Simulation summary

| crystal | space group | case | theory | remark | result | lab value |
|---|---|---|---|---|---|---|
| orthorhombic MgZnO₂ | Pmn2₁ | - | mBJ | - | average electron effective mass 0.41 m₀ | - |
| hexagonal ZrSiC₂ | P6₃mc | - | PBE | - | average electron effective mass 0.23 m₀ | - |
| hexagonal BiPd | P6₃/mmc | - | PBE | - | atomic volume 23.3 A^3/atom | volume 22.04 Å³/atom (diffraction) |
| monoclinic TiHf₂NbO₈ | P2 | - | vdW-DF-cx | - | magnetization M 0.06 μB per atom | - |
| rhombohedral VNbCSi | R3m | - | PET-MAD-S 1.6 (machine-learned potential) | - | incompressibility 194 GPa | - |
| Hf2TiGeO8 | P2 | -1.5% uniaxial strain along [001] | PET-MAD-S 1.6 (machine-learned potential) | - | E_strain 0.837 meV atom⁻¹; uniaxial stress (tension positive) -1.466 GPa | - |
| trigonal AgSbSeTe | P3m1 | (0001) plane strained biaxially by +2% | MACE-MPA-0 (machine-learned potential) | - | E_strain 4.566 meV atom⁻¹; average in-plane stress (tensile positive) 1.327 GPa | - |
| PdRu3Ge4 | Pm | - | PBEsol | - | crystallographic density D_x 9.842 g/cm3; mean nearest-neighbour distance 2.474 Å; cell length a 5.880 Å; lattice constant b 3.097 Å; cell length c 6.486 Å; conventional unit cell angle β 90.47 degrees | - |
| GeSiCSn | R3m | - | rev-vdW-DF2 | - | cell length a 3.105 Å; cell length c 25.41 Å; crystallographic density D_x 5.435 g/cm3; mean nearest-neighbour distance 2.148 Å | - |
| cubic Ge₃As₄ | I4̄3d | (001) plane strained biaxially by -1.6% | PBEsol | - | E_strain -0.222 meV atom⁻¹; average in-plane stress (tensile positive) -0.103 GPa | - |
| trigonal LaAgOS | P3m1 | - | PBE | - | atomic volume 22.4 A^3/atom | LaAgOS (P4/nmm): volume 18.74 Å³/atom (diffraction) |
| monoclinic Mg₆S₃Se₂Te | Cm | - | PBEsol | - | average electron effective mass 0.22 m₀ | - |
| trigonal Pt₂Se₃Te | P3m1 | - | r²SCAN | - | density of states within about 0.2 eV of the Fermi energy 0.529 states/eV per atom | - |
| 3C-SiC | F4̄3m | (111) plane strained biaxially by +2% | r²SCAN | - | atomic volume 10.8 A^3/atom | unstrained SiC (F-43m): volume 10.35 Å³/atom (diffraction) |
| cubic IrIn | Pm3̄m | - | r²SCAN | - | density of states within about 0.2 eV of the Fermi energy 0.567 states/eV per atom; average Fermi velocity 3.173 10⁵ m/s | - |
| θ-Ga₂Cu | P4/mmm | - | PET-OMat-S (machine-learned potential) | - | atomic volume 17.0 A^3/atom | volume 15.59 Å³/atom (diffraction) |
| monoclinic Ge₂Sb₂Te₅ | Cm | (001) plane strained biaxially by -1% | PBE | - | atomic volume 31.7 A^3/atom | - |
| trigonal ScInAlN₃ | P3̄m1 | - | PBE | - | cell length a 3.141 Å; cell length c 15.44 Å; crystallographic density D_x 5.758 g/cm3; mean nearest-neighbour distance 2.197 Å | - |
| tetragonal GaScN₂ | P4/mmm | - | PET-MAD-S 1.6 (machine-learned potential) | - | wavenumber of the lowest-lying optical phonon at the Brillouin zone centre (negative if imaginary) 110.0 cm-1 | - |
| monoclinic Y₅Al₃N₈ | C2/m | - | PET-OMat-S (machine-learned potential) | - | formation energy -1.35 eV per atom | - |
| B2 NiMn | - | (001) plane strained biaxially by -1% | PBE | without LO-TO splitting | highest Γ-point phonon frequency 247 cm-1 | - |
| tetragonal Nb₃P | I4̄2m | - | PBE | - | density of states within about 0.4 eV of the Fermi energy 0.835 states/eV per atom | - |
| orthorhombic Na₄Fe₄PAs₃ | Pmm2 | - | PET-OMat-S (machine-learned potential) | - | G_VRH 28.27 GPa; Young's modulus E in the Hill approximation 69.17 GPa | - |
| tetragonal RuWO₅ | I4mm | +1.5% shear, axes [100] and [001] | PBE | - | magnetization M 0.00 μB per atom | - |